Simulation summary

Compound & Symmetry & System & Method & Calculated band gap [eV] & experiment \\
\hline
tetragonal Hf$_{2}$PtNiGe$_{2}$ & P$\bar{4}$m2, #115 & -1% biaxial strain parallel to (001) & r2SCAN0 & 1.23 & - \\
rhombohedral In$_{3}$AlO$_{6}$ & R3, #146 & under +5.4% shear between [1$\bar{1}$00] and [0001] & PBE0@PBE & 3.74 & - \\
CrB-type strontium monosilicide & - & under biaxial strain of +2.4% in the (100) plane, other dimensions fixed & LDA (VWN) & 0.00 & - \\
NbP & P63/mmc & - & hybrid DFT (HSE06) & 0.00 & NbP (I41md): band gap 0 eV (a metal, no gap) \\
orthorhombic TaTi$_{3}$Si$_{4}$ & Pmmm, #47 & -1.6% uniaxial strain parallel to [100] & DFT-PBEsol & 0.00 & - \\
In2O3 & Fdd2 & - & DFT (r2SCAN) & 1.18 & In2O3 (bixbyite, Ia-3): optical gap 3.71 eV \\
rock-salt sodium bromide & - & at a pressure of 3 GPa & rSCAN & 5.21 & NaBr (rock-salt, Fm-3m) at ambient pressure: band gap 7.5 eV (approximate) \\
SnGeSi2P4 & I-4 & - & r2SCAN+rVV10 & 0.00 & - \\
CuPt-ordered In$_{2}$PAs & - & +1.5% biaxial strain parallel to (10$\bar{1}$0) & hybrid DFT (HSE06) & 0.58 & - \\
rhombohedral LiMg$_{2}$Mn$_{3}$O$_{8}$ & R3m, #160 & at a pressure of 15 GPa & DFT (LDA) & 0.00 & - \\
rhombohedral Zn$_{5}$S$_{2}$SeTe$_{2}$ & R3m, #160 & - & DFT (LDA) & 0.35 & - \\
orthorhombic Ti$_{2}$N$_{2}$O & Cmc2$_{1}$, #36 & keeping the Ge$_{2}$N$_{2}$O lattice & DFT-PBE & 2.05 & - \\
SnCuO$_{2}$ & - & 2D sheet, in-plane uniaxial ε = +2.4%, ⊥ shortest lattice translation, other dimensions kept constant & PBE+D3(BJ) & 0.00 & - \\
tetragonal Na$_{4}$MgCu & I422, #97 & - & DFT-PBEsol & 0.00 & - \\
t-hafnium oxide & - & at a pressure of 2 GPa & HSE06@PBE & 6.47 & HfO2 (monoclinic, P21/c) at ambient pressure: band gap 5.8 eV \\
GaVC2 & Cm & - & HSEsol & 0.74 & - \\